Computed values

At the MACE-MPA-0 (machine-learned potential) level, Li$_{3}$PSSe$_{3}$ (space group Cm) (remark: without LO-TO splitting) shows a highest optical phonon frequency at Γ of 464 1/cm.

At the GGA-PBEsol level, K$_{2}$NaBi (space group P6$_{3}$/mmc) (remark: without LO-TO splitting) shows a highest optical phonon frequency at Γ of 146 1/cm.

At the GGA-PBEsol level, Al$_{2}$Se$_{5}$ (space group I4/m) shows a bulk modulus B of 27 GPa.

According to LDA, cubic cadmium(II) sulfide (space group F$\bar{4}$3m) (-2% uniaxial strain parallel to [001]) has a calculated energy band gap of 0.81 eV. As measured, unstrained CdS (sphalerite, F-43m) has a band gap of 2.4 eV.

According to mTASK, Ga$_{6}$P$_{2}$As$_{3}$Sb (space group Pmm2) (in the In$_{6}$P$_{2}$As$_{3}$Sb lattice) has a calculated energy band gap of 0.00 eV.

According to GGA-PBEsol, In$_{2}$STe$_{2}$ (space group Cc) has a heat of formation of -0.34 eV/atom.

At the GGA-PBEsol level, MgHgS2 (space group P-4m2) (-3% uniaxial strain along [100]) (remark: without LO-TO splitting) shows a highest optical phonon frequency at Γ of 348 1/cm.

At the GGA-PBEsol level, Ba$_{2}$MgSeO$_{6}$ (space group Fm$\bar{3}$m) shows an electron effective mass of 0.28 m0.

At the MACE-MPA-0 (machine-learned potential) level, TiPdNiSn (space group F$\bar{4}$3m) shows an atomic volume of 15.7 Å^3/atom.

According to GGA-PBEsol, CuAu-ordered copper indium disulfide (under biaxial strain of +1.5% in the (110) plane) has an atomic volume of 20.9 Å^3/atom. Measurements on unstrained CuInS2 (I-42d) find a volume of 21.20 Å³/atom (diffraction).

According to optB88-vdW, Ga$_{3}$AlN$_{2}$SbP (space group Cm) has a heat of formation of -0.25 eV/atom.

According to GGA-PBEsol, Co$_{4}$AsP$_{3}$SeS$_{3}$ (space group R3) has a hole effective mass m$_{h}$* harmonically averaged over directions of 0.457 m0, a G$_{H}$ of 127.2 GPa, an E$_{Hill}$ of 304.4 GPa, a stiffness matrix element C11 of 338.5 GPa, a stiffness matrix element C12 of 84.63 GPa and a stiffness matrix element C13 of 91.01 GPa.

According to HSE, Ca$_{2}$AgIn (space group P4/mmm) has an atomic volume of 27.6 Å^3/atom.

According to GGA-PBEsol, TlInRuH$_{6}$ (space group P312) (remark: without LO-TO splitting) has a highest optical phonon frequency at Γ of 1859 1/cm.

At the HSE level, GaAl$_{3}$P$_{2}$Sb$_{2}$ (space group P$\bar{4}$m2) (-1% uniaxial strain parallel to [001]) shows a calculated minimum direct band gap of 1.478 eV.

At the r2SCAN+D3(BJ) level, PtSnTe$_{3}$S (space group P3m1) (remark: without LO-TO splitting) shows a highest optical phonon frequency at Γ of 250 1/cm.

At the PET-MAD-S 1.6 (machine-learned potential) level, TaNbW10 (space group P-1) shows a heat of formation of -0.04 eV/atom.

At the r2SCAN+SOC level, HfZr2Co3Zn3In3 (space group Imm2) shows an atomic volume of 16.0 Å^3/atom.

At the mBJ level, MgAu$_{2}$SiTe$_{4}$ (space group I$\bar{4}$2m) shows a calculated energy band gap of 0.54 eV.

At the vdW-DF3-opt2 level, Zr$_{2}$B (space group R3m) shows a calculated energy band gap of 0.00 eV.

According to GGA-PBEsol, Cd5STe4 (space group I-4m2) (remark: without LO-TO splitting) has a highest optical phonon frequency at Γ of 231 1/cm.

According to MACE-MPA-0 (machine-learned potential), Ti$_{2}$PdAu$_{3}$ (space group P4mm) has an atomic volume of 16.9 Å^3/atom.

At the HISS level, TiNiP (space group P$\bar{6}$m2) shows a calculated energy band gap of 0.00 eV.

According to r²SCAN, NaInAs2O7 (space group C2) has a static ε$_{r}$ of 10.2.